Simulation summary

Task: estimate the optPBE-vdW result for InGaNBi in Pmn21.
Answer: formation energy 0.17 eV per atom

Task: estimate the DFT-r2SCAN result for Na4Ag2Br3Cl3 in Amm2.
Answer: hole effective mass mh* harmonically averaged over directions 0.745 mₑ, max. Γ phonon freq. (computed cell) 192.0 cm⁻¹ and alloy formation enthalpy from the I4/mmm parent compounds Na2AgCl3 and Na2AgBr3 7.451 meV/atom

Task: estimate the DFT-PBEsol result for trigonal Ca2SrTe3 in P-3m1, no. 164.
Answer: single-crystal elastic constant C13 27.37 GPa, single-crystal elastic constant C33 62.01 GPa, single-crystal elastic constant C44 31.74 GPa, νH 0.244, longitudinal wave speed cL in a polycrystal 3.905 km s⁻¹ and aggregate shear-wave velocity VS 2.272 km s⁻¹

Q: What does DFT-PBEsol give for MgCd5Se4Te2 in P3m1?
A: The theoretical band gap Eg is 0.21 eV.

In the lab, unstrained Ge (Fd-3m) shows a volume of 22.64 Å³/atom (298 K, diffraction).
Task: estimate the optB88-vdW result for 2H-germanium (under biaxial strain of +2.4% in the (11-20) plane).
Answer: atomic volume 25.2 Å³/atom

Task: estimate the DFT-r2SCAN result for ScRhZn2Cd2 in Imm2.
Answer: formation energy -0.28 eV per atom

Q: What does DFT-PBEsol give for trigonal Al2B4As3Sb3 in P3m1, no. 156?
A: The B0 is 93 GPa.

Task: estimate the HSE06+D3(BJ) result for triclinic WTaS4 in P1, no. 1.
Answer: theoretical band gap Eg 0.00 eV

Task: estimate the SOGGA result for hexagonal Zn2AuAgZr2 in P-6m2, no. 187 (P = 7.5 GPa).
Answer: atomic volume 16.2 Å³/atom

As measured, FePt (L1_0, P4/mmm) has a saturation moment per atom of 1.7 μB (approximate value, magnetometry).
Q: What does DFT-HSE06 give for orthorhombic iron platinum in Fddd, no. 70?
A: The magnetic moment is 1.93 μ_B/atom.

Experiment gives C2HgN2S2 (C2/m) a highest zone-centre phonon of 2112 cm⁻¹ (Raman spectroscopy).
Task: estimate the rVV10 result for monoclinic C2HgN2S2 in C2/m, no. 12 (remark: without LO-TO splitting).
Answer: ω_max(Γ) 2064 cm⁻¹

Task: estimate the PET-OMAD-S (machine-learned potential) result for BaPdGeSi2 in I4mm.
Answer: formation energy -0.59 eV per atom